At the DFT (PBE) level, Cr (Im-3m) shows an a of 2.866 Å. Experiment gives it a = 2.89 Å (bcc).
At the DFT (r2SCAN) level, orthorhombic perovskite NdScO3 shows a volume per atom of 13.0 Å³ per atom. When it is measured, the volume is 12.91 Å³/atom (diffraction).
According to r2SCAN+D4, rock-salt EuS (Fm-3m) has a longitudinal elastic wave velocity of 4.28 km s⁻¹, a transverse sound velocity of 2.62 km s⁻¹ and a T_D of 290 K. Experiment gives EuS (Fm-3m) a Debye temperature of 280 K (cubic).
At the r2SCAN+U level, MgFe2O4 (Imma) (remark: without LO-TO splitting) shows an ω_max(Γ) of 703 cm⁻¹.
At the hybrid DFT (HSE06) level, stibiocolumbite (NbSbO4) (remark: of the electrons alone, at long wavelengths) shows a real part of the refractive index of 2.25 and a linear birefringence of 0.0444. Experiment gives it a refractive index of 2.3977 (stibiocolumbite, at 589 nm, least principal value, natural mineral, may contain Ta).
According to r2SCAN0, spinel MnV2O4 has a calculated bandgap energy of 3.86 eV.
According to optB88-vdW, Na2Ta4O11 (R-3c) has a volume per atom of 12.2 Å³ per atom. As measured, Na2Ta4O11 (R-3c) has a volume of 11.99 Å³/atom (diffraction).
According to hybrid DFT (HSE06), Tl3TaS4 (I-43m) has a volume per atom of 29.7 Å³ per atom. Experiment gives it a volume of 28.20 Å³/atom (diffraction).
According to DFT-LDA, corundum-type Mg4Ta2O9 (P-3c1) (remark: the highest of several in any direction) has a zone-centre longitudinal optic mode frequency of 810 cm⁻¹.
According to MS2, Ba3Er2P4S16 (Pbcn) has a volume per atom of 25.1 Å³ per atom. Measurements on it find a volume of 24.56 Å³/atom (293 K, diffraction).
According to r2SCAN0, K2O2 (Cmce) has an a of 6.649 Å, a length of lattice vector b of 6.929 Å and a cell length c of 6.424 Å. Experimentally, it has a = 6.736, b = 7.001, c = 6.479 Å (diffraction, on the paper's own axes).
According to BEEF-vdW, with its ensemble's spread, 1T-SnSe2 (P-3m1) has an E_form of -0.33 eV per atom. In experiments on it, the formation enthalpy is -124.7 kJ/mol (298 K).